Relaxed structures from a DFT study of interstitial Ti in ZnSe (F-43m)

They can include metastable forms and reference structures, such as a clean host or a free molecule. Learned potentials proposed many of the starting structures, and made any amorphous part.

A periodic cell (Se27TiZn27, charge +3, atomic moments summing to 0.9 μB), relaxed in r2SCAN:
55
Lattice="-8.4998 0 8.4998 0 8.4998 8.4998 -8.4998 8.4998 0" pbc="T T T"
Zn -2.797 2.796 0.016
Zn -5.717 5.719 0.031
Zn -2.785 0.048 2.787
Zn -0.023 2.792 2.796
Zn -5.656 2.853 2.847
Zn -8.467 5.719 2.785
Zn -2.845 5.655 2.845
Zn -5.711 8.475 2.793
Se -4.25 4.247 4.253
Se -7.075 7.068 4.258
Se -9.919 9.923 4.263
Zn -8.505 8.496 5.606
Zn -5.714 0.047 5.715
Zn -8.484 2.795 5.705
Zn -2.846 2.853 5.657
Zn -5.657 5.655 5.657
Zn -0.034 5.717 5.715
Zn -2.793 8.478 5.708
Zn -11.187 5.868 5.803
Zn -5.845 11.152 5.829
Se -7.074 4.241 7.078
Se -4.253 7.067 7.078
Se -12.741 9.924 7.083
Se -9.923 12.741 7.081
Se -9.834 7.141 7.171
Se -7.159 9.822 7.169
Zn -8.5 0.003 8.501
Zn -5.706 2.793 8.483
Zn -8.498 5.586 8.504
Zn -2.785 5.718 8.471
Zn -11.4 8.496 8.497
Zn -5.597 8.495 8.508
Zn -8.499 11.398 8.501
Se -7.16 7.141 9.84
Se -9.834 9.822 9.84
Se -9.926 4.242 9.926
Se -12.746 7.067 9.926
Se -15.588 9.906 9.915
Se -4.256 9.926 9.923
Se -7.075 12.741 9.925
Se -9.913 15.586 9.915
Se -12.731 12.733 10.016
Zn -5.809 5.863 11.209
Zn -11.16 11.151 11.168
Zn -8.494 8.494 11.401
Se -9.924 7.067 12.747
Se -7.079 9.924 12.744
Se -10 12.738 12.735
Se -12.75 9.975 12.751
Se -15.501 12.732 12.77
Ti -12.748 12.727 12.753
Se -12.745 15.544 12.756
Se -12.767 12.737 15.488
Se -9.911 9.905 15.59
Se -15.586 15.586 15.586

A periodic cell (Se64TiZn64, charge +1, atomic moments summing to 2.3 μB), relaxed in r2SCAN:
129
Lattice="-11.333 0 11.333 0 11.333 11.333 -11.333 11.333 0" pbc="T T T"
Zn -0.008 0.013 0.007
Zn -2.829 2.833 0.004
Zn -5.656 5.655 0.002
Zn -8.52 8.517 0.007
Zn -2.826 0.013 2.825
Zn -5.661 2.839 2.835
Zn -0.005 2.832 2.828
Zn -8.498 5.671 2.84
Zn -2.836 5.662 2.836
Zn -11.331 8.508 2.835
Zn -5.671 8.498 2.839
Zn -8.506 11.333 2.837
Se -4.253 4.252 4.253
Se -7.083 7.082 4.251
Se -9.914 9.913 4.253
Se -12.748 12.751 4.253
Zn -5.648 0.011 5.649
Zn -14.159 8.518 5.646
Zn -8.497 2.841 5.669
Zn -2.835 2.839 5.661
Zn -11.326 5.671 5.668
Zn -5.669 5.671 5.669
Zn -0.002 5.653 5.656
Zn -8.498 8.499 5.668
Zn -2.839 8.498 5.67
Zn -11.33 11.333 5.66
Zn -5.67 11.328 5.669
Zn -8.514 14.165 5.653
Se -7.083 4.25 7.083
Se -9.916 7.082 7.083
Se -4.25 7.082 7.084
Se -12.748 9.91 7.078
Se -7.083 9.914 7.083
Se -9.91 12.747 7.079
Se -15.586 12.751 7.08
Se -12.75 15.587 7.081
Zn -8.517 0.011 8.518
Zn -11.331 2.839 8.505
Zn -5.669 2.842 8.497
Zn -14.165 5.654 8.51
Zn -8.497 5.671 8.497
Zn -2.84 5.671 8.498
Zn -11.327 8.498 8.496
Zn -5.669 8.499 8.497
Zn -0.007 8.516 8.52
Zn -8.497 11.328 8.497
Zn -2.837 11.333 8.506
Zn -14.139 11.36 8.472
Zn -11.361 14.138 8.472
Zn -5.654 14.166 8.512
Zn -16.872 8.638 8.627
Zn -8.637 16.871 8.636
Se -9.913 4.253 9.913
Se -12.749 7.077 9.91
Se -7.082 7.082 9.916
Se -9.911 9.91 9.912
Se -4.252 9.912 9.914
Se -12.749 12.745 9.924
Se -7.078 12.748 9.91
Se -18.419 12.751 9.913
Se -15.586 15.584 9.914
Se -12.751 18.417 9.913
Se -15.51 9.983 9.989
Se -9.988 15.504 9.99
Zn -8.505 2.839 11.331
Zn -11.33 5.662 11.33
Zn -5.668 5.671 11.326
Zn -8.496 8.498 11.327
Zn -2.835 8.508 11.331
Zn -11.325 11.324 11.326
Zn -5.66 11.333 11.329
Zn -14.174 14.172 11.326
Zn -14.139 8.47 11.36
Zn -17.028 11.359 11.36
Zn -8.471 14.138 11.361
Zn -11.36 17.025 11.361
Se -12.75 4.253 12.75
Se -9.909 7.077 12.749
Se -7.077 9.91 12.748
Se -4.252 12.751 12.748
Se -18.418 15.587 12.749
Se -15.585 18.418 12.748
Se -12.749 21.249 12.75
Se -15.59 7.077 12.751
Se -18.421 9.909 12.751
Se -12.749 9.918 12.75
Se -15.576 12.745 12.75
Se -9.922 12.745 12.751
Se -21.247 12.751 12.751
Se -12.749 15.571 12.75
Se -7.08 15.588 12.751
Se -9.912 18.418 12.752
Zn -11.359 8.47 14.14
Zn -8.47 11.359 14.14
Zn -17.028 14.138 14.138
Zn -14.138 17.025 14.139
Zn -8.51 5.653 14.164
Zn -5.645 8.517 14.159
Zn -14.174 11.324 14.174
Zn -11.325 14.172 14.174
Se -9.987 9.983 15.512
Se -15.509 15.504 15.511
Se -12.75 7.077 15.59
Se -15.587 9.91 15.588
Se -18.421 12.747 15.59
Se -12.749 12.745 15.577
Se -7.079 12.75 15.587
Se -21.25 15.582 15.582
Se -9.912 15.584 15.587
Se -18.408 18.416 15.589
Se -12.748 18.418 15.587
Se -15.578 21.255 15.579
Zn -8.626 8.637 16.873
Zn -16.863 16.872 16.861
Zn -11.359 11.359 17.028
Zn -14.138 14.138 17.028
Se -12.75 9.909 18.422
Se -15.589 12.748 18.421
Se -9.912 12.75 18.42
Se -18.416 15.594 18.416
Se -12.749 15.588 18.419
Se -21.242 18.415 18.424
Ti -18.416 18.423 18.416
Se -15.59 18.417 18.409
Se -18.415 21.249 18.417
Se -12.751 12.751 21.247
Se -18.423 18.416 21.243
Se -15.582 15.582 21.25
Se -21.253 21.254 21.253

A periodic cell (Se64TiZn64, charge +3, atomic moments summing to 0.9 μB), relaxed in r2SCAN:
129
Lattice="-11.333 0 11.333 0 11.333 11.333 -11.333 11.333 0" pbc="T T T"
Zn -2.837 2.837 0.016
Zn -0.181 0.184 0.182
Zn -5.508 5.506 0.164
Zn -8.498 8.5 0.239
Zn -2.835 0.02 2.834
Zn -5.651 2.836 2.832
Zn -0.019 2.836 2.835
Zn -2.834 5.649 2.833
Zn -8.494 5.661 2.876
Zn -11.341 8.508 2.877
Zn -5.659 8.493 2.876
Zn -8.507 11.34 2.877
Se -4.25 4.248 4.251
Se -7.083 7.082 4.258
Se -9.917 9.916 4.259
Se -12.751 12.749 4.251
Zn -5.492 0.181 5.489
Zn -0.167 5.497 5.495
Zn -2.833 2.836 5.65
Zn -8.497 2.875 5.664
Zn -11.331 5.676 5.673
Zn -5.666 5.667 5.667
Zn -14.131 8.507 5.666
Zn -8.5 8.501 5.681
Zn -2.87 8.494 5.664
Zn -11.336 11.334 5.668
Zn -5.672 11.328 5.673
Zn -8.507 14.127 5.665
Se -7.084 4.257 7.084
Se -9.918 7.083 7.084
Se -4.257 7.083 7.083
Se -12.745 9.915 7.085
Se -7.083 9.915 7.083
Se -9.918 12.74 7.084
Se -15.569 12.763 7.107
Se -12.762 15.569 7.105
Zn -8.497 0.227 8.495
Zn -11.339 2.877 8.505
Zn -5.662 2.877 8.495
Zn -14.13 5.665 8.507
Zn -8.501 5.683 8.5
Zn -2.873 5.665 8.493
Zn -16.797 8.505 8.498
Zn -11.321 8.501 8.501
Zn -5.681 8.501 8.499
Zn -0.21 8.502 8.5
Zn -14.129 11.337 8.496
Zn -8.501 11.32 8.5
Zn -2.873 11.337 8.505
Zn -11.339 14.126 8.495
Zn -5.662 14.126 8.506
Zn -8.5 16.784 8.503
Se -9.917 4.257 9.916
Se -12.745 7.083 9.917
Se -7.084 7.083 9.917
Se -15.558 9.94 9.941
Se -9.917 9.915 9.917
Se -4.258 9.916 9.916
Se -12.754 12.75 9.925
Se -7.084 12.741 9.917
Se -18.388 12.781 9.942
Se -15.581 15.583 9.924
Se -9.945 15.55 9.941
Se -12.778 18.391 9.939
Zn -8.505 2.875 11.335
Zn -11.336 5.667 11.332
Zn -5.672 5.675 11.327
Zn -14.132 8.495 11.335
Zn -8.501 8.501 11.319
Zn -2.872 8.508 11.334
Zn -11.33 11.328 11.326
Zn -5.667 11.335 11.333
Zn -16.981 11.353 11.349
Zn -8.496 14.128 11.336
Zn -14.168 14.169 11.335
Zn -11.353 16.984 11.347
Se -12.751 4.248 12.749
Se -9.919 7.082 12.742
Se -12.755 9.923 12.748
Se -7.085 9.916 12.742
Se -4.251 12.749 12.749
Se -9.928 12.751 12.749
Se -18.408 15.582 12.749
Se -15.58 18.409 12.749
Se -15.57 7.101 12.765
Se -18.384 9.944 12.787
Se -21.226 12.765 12.767
Se -15.58 12.755 12.755
Se -12.756 15.579 12.755
Se -7.106 15.567 12.764
Se -9.946 18.387 12.787
Se -12.766 21.228 12.766
Zn -8.508 5.662 14.123
Zn -11.343 8.493 14.123
Zn -5.661 8.508 14.123
Zn -8.496 11.341 14.123
Zn -14.168 11.336 14.165
Zn -16.999 14.169 14.167
Zn -11.337 14.169 14.166
Zn -14.169 17 14.168
Se -9.952 9.947 15.547
Se -18.389 18.387 15.548
Se -12.764 7.102 15.568
Se -15.58 9.923 15.585
Se -18.407 12.751 15.585
Se -12.758 12.756 15.577
Se -7.11 12.765 15.567
Se -21.227 15.566 15.568
Se -15.582 15.58 15.581
Se -9.927 15.581 15.584
Se -12.755 18.409 15.585
Se -15.57 21.227 15.569
Zn -8.496 8.511 16.758
Zn -11.358 11.355 16.983
Zn -14.169 14.17 16.998
Zn -16.985 16.985 16.989
Se -12.778 9.941 18.392
Se -15.581 12.749 18.409
Se -9.948 12.779 18.39
Se -18.391 15.549 18.395
Se -12.754 15.583 18.41
Se -21.244 18.41 18.402
Se -15.558 18.39 18.396
Se -18.425 21.251 18.402
Ti -19.84 19.835 19.833
Se -12.766 12.764 21.226
Se -15.574 15.57 21.229
Se -18.422 18.408 21.264
Se -21.238 21.25 21.266

A periodic cell (Se27TiZn27, charge +4), relaxed in HSE06 with forces of up to 0.23 eV/Å left:
55
Lattice="-8.4998 0 8.4998 0 8.4998 8.4998 -8.4998 8.4998 0" pbc="T T T"
Zn -0.176 0.175 0.175
Zn -2.677 2.675 0.158
Zn -5.672 5.681 0.271
Zn -2.655 0.18 2.658
Zn -0.165 2.667 2.672
Zn -5.657 2.869 2.867
Zn -8.465 5.67 2.874
Zn -2.87 5.651 2.871
Zn -5.675 8.461 2.878
Se -4.258 4.249 4.263
Se -7.073 7.062 4.266
Se -9.907 9.908 4.309
Zn -5.669 0.278 5.667
Zn -8.469 2.869 5.676
Zn -2.866 2.869 5.664
Zn -11.068 5.681 5.667
Zn -5.667 5.66 5.671
Zn -0.27 5.682 5.67
Zn -8.46 8.46 5.666
Zn -2.877 8.463 5.674
Zn -5.671 11.075 5.668
Se -7.076 4.248 7.078
Se -9.888 7.113 7.129
Se -4.259 7.064 7.077
Se -12.714 9.938 7.125
Se -7.114 9.887 7.119
Se -9.938 12.715 7.115
Zn -5.676 2.869 8.47
Zn -8.465 5.652 8.466
Zn -2.872 5.669 8.467
Zn -11.315 8.521 8.523
Zn -5.66 8.462 8.461
Zn -8.511 11.325 8.513
Se -9.917 4.292 9.918
Se -7.126 7.116 9.888
Se -15.53 9.907 9.927
Se -9.918 9.926 9.919
Se -4.301 9.909 9.91
Se -12.725 12.715 9.899
Se -7.111 12.713 9.944
Se -9.916 15.524 9.92
Se -12.71 7.114 9.95
Zn -5.67 5.681 11.069
Zn -8.522 8.523 11.313
Zn -11.326 11.325 11.325
Se -9.948 7.116 12.71
Se -12.722 9.889 12.723
Se -7.123 9.942 12.712
Se -9.896 12.714 12.725
Se -15.531 12.791 12.808
Se -12.798 15.525 12.803
Ti -14.168 14.161 14.172
Se -9.926 9.909 15.532
Se -12.803 12.791 15.534
Se -15.535 15.527 15.54

A periodic cell (Se27TiZn27, charge +3, net moment 1 μB), relaxed in HSE06:
55
Lattice="-8.4998 0 8.4998 0 8.4998 8.4998 -8.4998 8.4998 0" pbc="T T T"
Zn -0.143 0.146 0.144
Zn -2.722 2.724 0.108
Zn -5.669 5.67 0.215
Zn -2.697 0.146 2.699
Zn -0.116 2.718 2.718
Zn -5.66 2.865 2.856
Zn -8.474 5.671 2.865
Zn -2.861 5.654 2.86
Zn -5.675 8.468 2.865
Se -4.256 4.249 4.26
Se -7.078 7.068 4.263
Se -9.908 9.913 4.295
Zn -5.663 0.239 5.662
Zn -8.477 2.864 5.675
Zn -2.856 2.864 5.664
Zn -11.123 5.681 5.66
Zn -5.667 5.664 5.669
Zn -0.218 5.671 5.669
Zn -8.476 8.47 5.666
Zn -2.862 8.468 5.675
Zn -5.672 11.112 5.672
Se -7.077 4.249 7.08
Se -9.894 7.101 7.12
Se -4.258 7.068 7.081
Se -12.718 9.937 7.118
Se -7.11 9.884 7.115
Se -9.936 12.722 7.114
Zn -5.675 2.864 8.479
Zn -8.475 5.654 8.476
Zn -2.863 5.671 8.476
Zn -11.321 8.511 8.518
Zn -5.66 8.47 8.478
Zn -8.51 11.325 8.513
Se -9.917 4.278 9.918
Se -12.721 7.101 9.943
Se -7.116 7.103 9.896
Se -15.542 9.911 9.926
Se -9.92 9.92 9.921
Se -4.289 9.915 9.911
Se -12.727 12.721 9.902
Se -7.109 12.722 9.939
Se -9.918 15.539 9.922
Zn -5.66 5.681 11.123
Zn -8.518 8.513 11.319
Zn -11.329 11.326 11.329
Se -9.941 7.103 12.72
Se -12.728 9.885 12.731
Se -7.116 9.939 12.718
Se -9.9 12.721 12.729
Se -15.579 12.73 12.758
Se -12.75 15.577 12.755
Ti -14.175 14.168 14.173
Se -9.923 9.912 15.543
Se -12.754 12.733 15.582
Se -15.582 15.579 15.583

A periodic cell (Se27TiZn27, charge +2, net moment 2 μB), relaxed in HSE06:
55
Lattice="-8.4998 0 8.4998 0 8.4998 8.4998 -8.4998 8.4998 0" pbc="T T T"
Zn -2.815 2.818 0.002
Zn -5.694 5.693 0.008
Zn -2.803 0.018 2.806
Zn -5.658 2.846 2.843
Zn -0.003 2.816 2.816
Zn -8.482 5.697 2.803
Zn -2.843 5.665 2.844
Se -7.07 7.075 4.246
Se -4.249 4.246 4.252
Se -9.922 9.921 4.252
Zn -8.51 8.488 5.602
Zn -5.698 0.019 5.699
Zn -8.487 2.81 5.691
Zn -2.842 2.846 5.66
Zn -5.657 5.665 5.658
Zn -0.008 5.693 5.696
Zn -11.182 5.822 5.799
Zn -5.857 11.173 5.855
Se -7.071 4.243 7.074
Se -4.241 7.075 7.073
Se -12.749 9.918 7.077
Se -9.918 12.742 7.078
Se -9.843 7.138 7.167
Se -7.171 9.805 7.178
Zn -8.501 0.007 8.502
Zn -5.691 2.81 8.489
Zn -8.5 5.59 8.502
Zn -2.8 5.697 8.484
Zn -11.403 8.494 8.499
Zn -5.596 8.488 8.512
Zn -8.508 11.383 8.509
Se -7.162 7.14 9.845
Se -9.927 4.24 9.93
Se -12.758 7.071 9.93
Se -9.848 9.819 9.852
Se -15.586 9.915 9.915
Se -4.247 9.921 9.925
Se -7.075 12.743 9.921
Se -9.911 15.583 9.915
Se -12.742 12.74 9.95
Zn -5.801 5.82 11.189
Zn -11.162 11.213 11.164
Zn -14.186 8.51 11.314
Zn -8.498 8.493 11.404
Se -9.946 12.741 12.746
Se -9.926 7.072 12.76
Se -7.074 9.918 12.752
Se -12.759 9.992 12.761
Se -15.523 12.73 12.772
Ti -12.751 12.741 12.753
Se -12.751 15.541 12.756
Zn -11.313 8.512 14.185
Se -12.768 12.732 15.522
Se -9.911 9.915 15.589
Se -15.587 15.585 15.59

A periodic cell (Se27TiZn27, charge +1, net moment 3 μB), relaxed in HSE06:
55
Lattice="-8.4998 0 8.4998 0 8.4998 8.4998 -8.4998 8.4998 0" pbc="T T T"
Zn -2.817 0.004 2.821
Zn -5.664 2.841 2.838
Zn -2.838 5.667 2.839
Zn -8.496 11.322 2.83
Se -7.077 7.071 4.245
Se -4.25 4.245 4.253
Se -9.921 9.916 4.252
Zn -8.501 8.495 5.617
Zn -5.682 0.004 5.684
Zn -2.837 2.841 5.664
Zn -5.663 5.667 5.664
Zn -8.5 14.18 5.688
Zn -11.215 5.798 5.787
Zn -5.798 11.212 5.798
Se -7.074 4.235 7.077
Se -4.241 7.07 7.08
Se -7.139 9.841 7.146
Se -12.751 9.916 7.08
Se -9.918 12.745 7.082
Se -9.852 7.129 7.151
Zn -8.501 0.013 8.5
Zn -8.499 5.601 8.503
Zn -11.387 8.495 8.501
Zn -5.611 8.495 8.504
Zn -14.172 11.322 8.504
Zn -2.828 11.324 8.498
Zn -8.5 11.375 8.502
Zn -11.312 14.18 8.501
Zn -5.687 14.181 8.502
Se -9.924 4.235 9.929
Se -12.758 7.071 9.925
Se -7.145 7.13 9.856
Se -9.857 9.841 9.862
Se -15.583 9.914 9.918
Se -4.246 9.916 9.926
Se -12.738 12.745 9.93
Se -7.08 12.746 9.923
Se -9.911 15.586 9.914
Zn -5.784 5.796 11.217
Zn -11.204 11.213 11.202
Zn -14.179 8.506 11.324
Zn -8.501 14.181 11.315
Zn -8.499 8.495 11.39
Se -9.93 12.747 12.741
Se -9.921 7.07 12.761
Se -12.75 9.931 12.751
Se -7.077 9.916 12.755
Se -15.569 12.745 12.764
Ti -12.751 12.759 12.751
Se -12.748 15.574 12.753
Zn -11.323 8.507 14.177
Zn -8.505 11.324 14.173
Se -9.917 9.915 15.585
Se -12.761 12.747 15.573
Se -15.588 15.586 15.591

A periodic cell (Se27TiZn27), relaxed in HSE06:
55
Lattice="-8.4998 0 8.4998 0 8.4998 8.4998 -8.4998 8.4998 0" pbc="T T T"
Zn -2.802 0.081 2.809
Se -7.076 7.061 4.213
Se -4.25 4.242 4.253
Se -9.893 9.944 4.258
Zn -8.537 8.439 5.601
Zn -5.695 0.081 5.696
Zn -5.662 5.68 5.664
Zn -11.275 5.795 5.716
Zn -11.328 11.342 5.675
Zn -8.486 14.154 5.725
Zn -5.897 11.174 5.88
Se -7.071 4.238 7.073
Se -9.882 7.065 7.12
Se -4.21 7.06 7.082
Se -12.748 9.945 7.108
Se -9.896 12.716 7.107
Se -7.17 9.704 7.179
Zn -8.503 0.062 8.498
Zn -8.494 5.608 8.507
Zn -11.405 8.439 8.462
Zn -5.594 8.436 8.548
Zn -8.5 11.29 8.502
Zn -14.136 11.372 8.536
Zn -11.273 14.154 8.521
Zn -5.733 14.156 8.479
Se -9.826 9.705 9.83
Se -9.931 4.238 9.928
Se -12.792 7.059 9.922
Se -7.099 7.051 9.903
Se -4.248 9.946 9.898
Se -15.577 9.958 9.925
Se -12.62 12.688 9.943
Se -7.103 12.717 9.897
Se -9.906 15.628 9.908
Zn -11.118 11.173 11.113
Zn -11.34 5.679 11.337
Zn -5.701 5.777 11.309
Zn -14.159 8.558 11.342
Zn -5.673 11.342 11.328
Zn -8.517 14.157 11.272
Zn -8.456 8.436 11.404
Zn -16.971 11.369 11.363
Se -9.937 12.681 12.607
Se -7.104 9.944 12.75
Se -12.75 15.793 12.75
Se -9.923 7.061 12.79
Se -12.747 10.045 12.755
Ti -12.729 12.877 12.774
Se -15.567 12.687 12.878
Zn -8.537 11.374 14.132
Zn -11.34 8.555 14.161
Se -9.924 9.962 15.576
Se -12.899 12.681 15.556
Se -15.597 15.629 15.591
Zn -11.371 11.377 16.959

A periodic cell (Se27TiZn27, net moment 2 μB), relaxed in HSE06:
55
Lattice="-8.4998 0 8.4998 0 8.4998 8.4998 -8.4998 8.4998 0" pbc="T T T"
Zn -2.819 0.008 2.825
Zn -5.668 2.839 2.834
Zn -2.842 5.672 2.84
Zn -8.492 11.336 2.845
Se -7.077 7.068 4.234
Se -4.25 4.239 4.252
Se -9.919 9.919 4.25
Zn -8.502 8.485 5.609
Zn -5.678 0.008 5.682
Zn -2.834 2.84 5.668
Zn -5.661 5.672 5.66
Zn -8.499 14.177 5.704
Zn -11.207 5.786 5.794
Zn -5.798 11.207 5.805
Se -7.07 4.231 7.072
Se -4.231 7.066 7.079
Se -7.143 9.818 7.145
Se -12.752 9.919 7.082
Se -9.913 12.732 7.088
Se -9.85 7.126 7.153
Zn -8.502 0.041 8.499
Zn -8.5 5.591 8.502
Zn -11.395 8.485 8.5
Zn -5.607 8.486 8.502
Zn -14.157 11.336 8.51
Zn -8.502 11.338 8.501
Zn -2.846 11.335 8.494
Zn -11.296 14.177 8.503
Zn -5.708 14.178 8.501
Se -9.929 4.231 9.932
Se -12.769 7.068 9.925
Se -7.147 7.126 9.854
Se -9.858 9.818 9.858
Se -15.582 9.936 9.92
Se -4.246 9.914 9.925
Se -7.088 12.73 9.915
Se -12.722 12.753 9.937
Se -9.907 15.603 9.909
Zn -5.783 5.794 11.218
Zn -11.198 11.207 11.204
Zn -14.178 8.52 11.325
Zn -8.501 14.178 11.296
Zn -8.5 8.485 11.393
Se -9.929 12.751 12.723
Se -9.923 7.066 12.77
Se -12.749 9.935 12.753
Se -7.078 9.914 12.754
Se -15.564 12.753 12.779
Ti -12.742 12.764 12.76
Se -12.746 15.58 12.755
Zn -11.324 8.517 14.177
Zn -8.508 11.335 14.156
Se -9.919 9.936 15.582
Se -12.78 12.752 15.573
Se -15.594 15.603 15.593

A periodic cell (Se27TiZn27, charge -2, net moment 2 μB), relaxed in HSE06:
55
Lattice="-8.4998 0 8.4998 0 8.4998 8.4998 -8.4998 8.4998 0" pbc="T T T"
Zn -0.111 0.11 0.084
Zn -5.664 2.857 2.841
Zn -2.878 0.101 2.86
Zn -0.042 2.819 2.857
Se -4.21 4.242 4.249
Se -7.067 7.061 4.226
Se -9.872 9.897 4.292
Zn -5.672 0.261 5.697
Zn -8.519 2.84 5.711
Zn -5.664 5.645 5.654
Zn -8.465 8.451 5.745
Zn -11.306 11.323 5.68
Zn -0.08 5.758 5.756
Zn -5.757 11.498 5.788
Se -9.833 6.976 6.969
Se -7.078 4.244 7.094
Se -4.233 7.076 7.054
Se -7.019 9.83 7.097
Se -9.867 12.719 7.107
Se -12.672 9.939 7.177
Se -12.177 4.912 7.389
Zn -2.807 5.666 8.441
Zn -11.242 8.294 8.385
Zn -5.679 2.833 8.492
Zn -11.401 2.954 8.492
Zn -8.444 5.805 8.549
Zn -8.426 11.252 8.468
Zn -5.725 14.08 8.482
Zn -5.679 8.428 8.552
Se -9.791 9.705 9.812
Se -12.6 12.628 9.796
Se -9.868 4.259 9.92
Se -12.782 7.076 9.911
Se -4.264 9.964 9.881
Se -7.117 12.733 9.925
Se -9.976 15.6 9.944
Se -6.84 6.936 10.033
Se -15.585 9.932 9.952
Zn -11.218 11.09 11.158
Zn -11.296 5.694 11.294
Zn -8.356 8.362 11.309
Zn -14.131 8.476 11.324
Zn -8.525 14.193 11.328
Zn -13.698 13.877 11.569
Se -15.928 13.103 12.494
Se -9.835 12.566 12.599
Se -12.781 9.927 12.696
Se -7.13 9.965 12.727
Se -9.95 7.149 12.76
Se -12.709 15.877 12.934
Zn -12.106 12.881 13.325
Zn -11.39 8.556 14.104
Ti -14.133 14 14.191
Se -9.994 9.955 15.591
Se -15.628 15.766 15.632

A periodic cell (Se27TiZn27, charge -1, net moment 1 μB), relaxed in HSE06:
55
Lattice="-8.4998 0 8.4998 0 8.4998 8.4998 -8.4998 8.4998 0" pbc="T T T"
Zn -2.881 2.916 0.041
Zn -0.075 0.08 0.053
Zn -5.669 5.725 0.234
Zn -2.853 0.046 2.844
Zn -8.513 5.71 2.825
Zn -5.662 2.843 2.858
Zn -0.077 2.794 2.852
Zn -5.707 8.493 2.862
Se -4.229 4.244 4.263
Se -7.1 7.076 4.265
Se -9.902 9.876 4.302
Zn -5.655 0.221 5.713
Zn -8.505 2.834 5.731
Zn -5.677 5.653 5.66
Zn -0.178 5.757 5.708
Zn -2.872 8.524 5.659
Zn -11.333 11.309 5.679
Zn -8.487 8.476 5.8
Se -9.894 6.949 6.96
Se -6.955 9.948 7.009
Se -7.087 4.258 7.108
Se -4.255 7.079 7.071
Se -9.908 12.718 7.108
Se -12.699 9.944 7.195
Zn -11.234 8.327 8.373
Zn -8.4 11.293 8.43
Zn -5.679 2.86 8.51
Zn -2.831 5.664 8.456
Zn -8.484 5.796 8.529
Zn -5.69 8.494 8.514
Se -9.749 9.73 9.764
Se -9.88 4.268 9.937
Se -15.594 9.932 9.94
Se -4.262 9.936 9.919
Se -12.629 12.662 9.855
Se -9.955 15.586 9.918
Se -6.894 6.982 9.993
Se -12.719 7.179 10.002
Se -7.112 12.737 9.95
Zn -11.174 11.094 11.111
Zn -11.314 5.675 11.328
Zn -8.368 8.407 11.313
Zn -13.864 14.028 11.477
Se -12.696 9.861 12.647
Se -9.787 12.55 12.573
Se -15.91 12.997 12.609
Se -9.954 7.167 12.736
Se -7.118 9.947 12.762
Se -12.677 15.838 12.974
Zn -12.054 12.937 13.101
Zn -14.025 11.426 14.048
Ti -14.019 13.944 14.142
Se -9.98 9.946 15.602
Se -15.595 15.617 15.628
Se -12.399 13.291 15.958

A periodic cell (Se27TiZn27, charge +4), relaxed in DD-RSH-CAM:
55
Lattice="-8.4998 0 8.4998 0 8.4998 8.4998 -8.4998 8.4998 0" pbc="T T T"
Zn -0.17 0.168 0.169
Zn -2.684 2.681 0.151
Zn -5.671 5.681 0.278
Zn -2.663 0.172 2.666
Zn -0.158 2.674 2.68
Zn -5.659 2.867 2.867
Zn -8.465 5.667 2.873
Zn -2.869 5.652 2.87
Zn -5.673 8.461 2.877
Se -4.257 4.248 4.262
Se -7.074 7.063 4.265
Se -9.908 9.908 4.311
Zn -5.668 0.286 5.667
Zn -8.47 2.867 5.674
Zn -2.865 2.867 5.666
Zn -11.061 5.68 5.668
Zn -5.667 5.659 5.67
Zn -0.278 5.681 5.67
Zn -8.46 8.46 5.668
Zn -2.875 8.462 5.673
Zn -5.671 11.068 5.668
Se -7.076 4.248 7.079
Se -9.889 7.116 7.131
Se -4.259 7.064 7.077
Se -12.711 9.938 7.127
Se -7.115 9.888 7.12
Se -9.938 12.713 7.118
Zn -5.675 2.866 8.472
Zn -8.466 5.652 8.468
Zn -2.871 5.667 8.468
Zn -11.314 8.521 8.524
Zn -5.661 8.461 8.463
Zn -8.511 11.323 8.514
Se -9.918 4.294 9.919
Se -12.708 7.116 9.95
Se -7.128 7.119 9.889
Se -15.529 9.908 9.927
Se -9.919 9.928 9.918
Se -4.303 9.911 9.911
Se -12.723 12.713 9.899
Se -7.113 12.712 9.943
Se -9.916 15.522 9.921
Zn -5.67 5.68 11.061
Zn -8.524 8.524 11.311
Zn -11.325 11.323 11.324
Se -9.947 7.119 12.707
Se -12.72 9.889 12.721
Se -7.125 9.94 12.71
Se -9.897 12.713 12.723
Se -15.536 12.791 12.804
Se -12.795 15.531 12.799
Ti -14.168 14.165 14.171
Se -9.925 9.91 15.53
Se -12.8 12.791 15.538
Se -15.539 15.532 15.542

A periodic cell (Se27TiZn27, charge +3, net moment 1 μB), relaxed in DD-RSH-CAM:
55
Lattice="-8.4998 0 8.4998 0 8.4998 8.4998 -8.4998 8.4998 0" pbc="T T T"
Zn -0.133 0.135 0.134
Zn -2.73 2.732 0.1
Zn -5.669 5.671 0.225
Zn -2.707 0.134 2.709
Zn -0.107 2.726 2.727
Zn -5.659 2.863 2.855
Zn -8.475 5.67 2.864
Zn -2.86 5.652 2.859
Zn -5.675 8.468 2.863
Se -4.256 4.249 4.26
Se -7.078 7.069 4.263
Se -9.908 9.914 4.295
Zn -5.664 0.247 5.663
Zn -8.478 2.862 5.675
Zn -2.855 2.862 5.664
Zn -11.11 5.68 5.662
Zn -5.667 5.664 5.669
Zn -0.23 5.671 5.668
Zn -8.476 8.47 5.666
Zn -2.861 8.469 5.676
Zn -5.671 11.103 5.671
Se -7.077 4.248 7.08
Se -9.892 7.105 7.124
Se -4.258 7.069 7.081
Se -12.716 9.939 7.121
Se -7.112 9.884 7.118
Se -9.936 12.719 7.116
Zn -5.675 2.861 8.48
Zn -8.475 5.652 8.477
Zn -2.862 5.67 8.477
Zn -11.32 8.512 8.52
Zn -5.66 8.471 8.479
Zn -8.511 11.322 8.514
Se -9.918 4.278 9.917
Se -12.717 7.105 9.945
Se -7.12 7.107 9.894
Se -15.542 9.911 9.926
Se -9.92 9.92 9.921
Se -4.289 9.916 9.911
Se -12.724 12.718 9.901
Se -7.112 12.72 9.94
Se -9.918 15.538 9.922
Zn -5.662 5.679 11.111
Zn -8.519 8.514 11.318
Zn -11.328 11.323 11.328
Se -9.944 7.107 12.716
Se -12.725 9.885 12.728
Se -7.119 9.941 12.714
Se -9.898 12.718 12.726
Se -15.577 12.736 12.759
Se -12.751 15.576 12.757
Ti -14.175 14.172 14.173
Se -9.923 9.912 15.543
Se -12.755 12.74 15.579
Se -15.583 15.579 15.583
